When Ba2N (No. 166) is calculated with PBEsol, the density of states N(E) averaged over approximately E_F ± 0.2 eV is 0.668 states/eV per atom, the ⟨v_F⟩ is 2.780 10⁵ m/s, the Drude plasma energy ħω_p averaged over directions is 2.247 eV, the free-carrier plasma energy in the ab plane is 2.643 eV, the bare c-axis plasma frequency ω_p,c is 1.085 eV and the orientation-averaged ρλ product is 28.86 10⁻¹⁶ Ω m².
We ran LDA (VWN) on bcc Nb (pressure: 4 GPa) and found that its density of states N(E) averaged over approximately E_F ± 0.2 eV is 1.502 states/eV per atom and its ⟨v_F⟩ is 5.708 10⁵ m/s.
When tetragonal BaNi2As2 (I4/mmm) is calculated with r²SCAN, the density of states N(E) averaged over approximately E_F ± 0.2 eV is 0.707 states/eV per atom.
We ran PBEsol on L10 NbIr and found that its density of states N(E) averaged over approximately E_F ± 0.2 eV is 0.796 states/eV per atom, its ⟨v_F⟩ is 6.321 10⁵ m/s, its Drude plasma energy ħω_p averaged over directions is 7.927 eV, its free-carrier plasma energy in the ab plane is 7.974 eV, its bare c-axis plasma frequency ω_p,c is 7.832 eV and its orientation-averaged ρλ product is 5.745 10⁻¹⁶ Ω m².
We ran r²SCAN on RhCuAl2 (No. 123) and found that its density of states N(E) averaged over approximately E_F ± 0.2 eV is 0.274 states/eV per atom and its ⟨v_F⟩ is 7.688 10⁵ m/s.
When InB2P3 (No. 119) is calculated with PBEsol (remark: doubtful), the density of states N(E) averaged over approximately E_F ± 0.2 eV is 0.058 states/eV per atom.
We ran r²SCAN on AgAl3 (No. 65) and found that its density of states N(E) averaged over approximately E_F ± 0.2 eV is 0.336 states/eV per atom.
We ran PBE+D3(BJ) on silver subfluoride (Ag2F) (P-3m1) (+1% uniaxial strain along [1-100]) and found that its density of states N(E) averaged over approximately E_F ± 0.2 eV is 0.121 states/eV per atom.
We ran r²SCAN on ZrWN (No. 156) (lattice fixed to that of TiWN) and found that its density of states N(E) averaged over approximately E_F ± 0.2 eV is 0.303 states/eV per atom, its ⟨v_F⟩ is 6.807 10⁵ m/s, its Drude plasma energy ħω_p averaged over directions is 5.769 eV, its free-carrier plasma energy in the ab plane is 5.259 eV, its bare c-axis plasma frequency ω_p,c is 6.674 eV and its orientation-averaged ρλ product is 11.25 10⁻¹⁶ Ω m².
When Hf2Ni (No. 140) is calculated with PBEsol, the density of states N(E) averaged over approximately E_F ± 0.2 eV is 0.976 states/eV per atom, the Drude plasma energy ħω_p averaged over directions is 2.307 eV, the free-carrier plasma energy in the ab plane is 2.256 eV, the bare c-axis plasma frequency ω_p,c is 2.405 eV, the orientation-averaged ρλ product is 20.08 10⁻¹⁶ Ω m² and the ρλ figure of merit for basal-plane transport is 20.39 10⁻¹⁶ Ω m².
When 4H-Ag (No. 194) (initial space group P63/mmc) is calculated with LDA, the density of states N(E) averaged over approximately E_F ± 0.2 eV is 0.274 states/eV per atom.
We ran PBE on D022 TiAl3 (No. 139) (pressure: 1.5 GPa) and found that its density of states N(E) averaged over approximately E_F ± 0.2 eV is 0.435 states/eV per atom and its ⟨v_F⟩ is 4.623 10⁵ m/s.
We ran PBE on Ta (No. 229) (-0.75% (001) biaxial strain) and found that its density of states N(E) averaged over approximately E_F ± 0.2 eV is 1.345 states/eV per atom, its ⟨v_F⟩ is 5.899 10⁵ m/s, its Drude plasma energy ħω_p averaged over directions is 8.780 eV, its free-carrier plasma energy in the ab plane is 8.841 eV, its bare c-axis plasma frequency ω_p,c is 8.656 eV and its orientation-averaged ρλ product is 4.257 10⁻¹⁶ Ω m². In the lab, unstrained Ta (Im-3m) shows a plasma energy of 6.2 eV and a plasma energy of 7.2 eV (295 K, Drude fit).
When TiNi (No. 63) (lattice fixed to that of ZrNi) is calculated with PBEsol+SOC, the density of states N(E) averaged over approximately E_F ± 0.2 eV is 0.967 states/eV per atom and the ⟨v_F⟩ is 2.110 10⁵ m/s.
We ran r²SCAN on B2 IrAl (Pm-3m) (-1% biaxial strain in the (001) plane) and found that its density of states N(E) averaged over approximately E_F ± 0.2 eV is 0.253 states/eV per atom, its Drude plasma energy ħω_p averaged over directions is 4.370 eV, its free-carrier plasma energy in the ab plane is 4.184 eV, its bare c-axis plasma frequency ω_p,c is 4.721 eV, its orientation-averaged ρλ product is 22.74 10⁻¹⁶ Ω m² and its ρλ figure of merit for basal-plane transport is 27.47 10⁻¹⁶ Ω m².
We ran PBEsol on 211 MAX phase V2AlC (pressure: 12 GPa) and found that its density of states N(E) averaged over approximately E_F ± 0.2 eV is 0.506 states/eV per atom.
We ran optB86b-vdW on CsCl-type CoAl (under uniaxial strain of +1% in the [001] direction) and found that its density of states N(E) averaged over approximately E_F ± 0.2 eV is 0.423 states/eV per atom, its Drude plasma energy ħω_p averaged over directions is 4.024 eV, its free-carrier plasma energy in the ab plane is 3.975 eV, its bare c-axis plasma frequency ω_p,c is 4.120 eV, its orientation-averaged ρλ product is 16.80 10⁻¹⁶ Ω m² and its ρλ figure of merit for basal-plane transport is 17.75 10⁻¹⁶ Ω m².
We ran PBEsol on InBP2 (No. 160) and found that its density of states N(E) averaged over approximately E_F ± 0.2 eV is 0.100 states/eV per atom, its arithmetic mean of the Voigt and Reuss shear moduli is 42.68 GPa, its aggregate Young's modulus Y (VRH) is 109.9 GPa, its elastic modulus C11 is 119.8 GPa, its elastic modulus C12 is 48.24 GPa and its elastic modulus C13 is 60.48 GPa.
We ran LDA on rock salt TiC and found that its density of states N(E) averaged over approximately E_F ± 0.2 eV is 0.149 states/eV per atom, its Drude plasma energy ħω_p averaged over directions is 3.544 eV and its orientation-averaged ρλ product is 24.07 10⁻¹⁶ Ω m².
We ran r²SCAN on ordered Nb0.5Ta0.5N (No. 164) and found that its density of states N(E) averaged over approximately E_F ± 0.2 eV is 0.268 states/eV per atom, its ⟨v_F⟩ is 4.439 10⁵ m/s, its Drude plasma energy ħω_p averaged over directions is 4.517 eV, its free-carrier plasma energy in the ab plane is 4.713 eV, its bare c-axis plasma frequency ω_p,c is 4.098 eV and its orientation-averaged ρλ product is 16.54 10⁻¹⁶ Ω m².
When Ti2Cd (No. 139) (lattice fixed to that of Ti2Pd) is calculated with PBE, the density of states N(E) averaged over approximately E_F ± 0.2 eV is 0.950 states/eV per atom and the ⟨v_F⟩ is 2.836 10⁵ m/s.
When HfTiN (Pmn21) is calculated with PBEsol, the density of states N(E) averaged over approximately E_F ± 0.2 eV is 0.452 states/eV per atom, the arithmetic mean of the Voigt and Reuss shear moduli is 110.1 GPa, the aggregate Young's modulus Y (VRH) is 279.9 GPa, the Drude plasma energy ħω_p averaged over directions is 3.691 eV, the orientation-averaged ρλ product is 14.31 10⁻¹⁶ Ω m² and the Poisson's ratio (Voigt–Reuss–Hill average) is 0.271.
We ran r²SCAN on LuLi (No. 221) and found that its density of states N(E) averaged over approximately E_F ± 0.2 eV is 0.894 states/eV per atom, its ⟨v_F⟩ is 3.752 10⁵ m/s, its arithmetic mean of the Voigt and Reuss shear moduli is 22.19 GPa, its aggregate Young's modulus Y (VRH) is 54.79 GPa, its elastic modulus C11 is 53.68 GPa and its elastic modulus C12 is 24.81 GPa.
We ran r²SCAN on hcp Cd (No. 194) and found that its density of states N(E) averaged over approximately E_F ± 0.2 eV is 0.205 states/eV per atom and its ⟨v_F⟩ is 15.02 10⁵ m/s.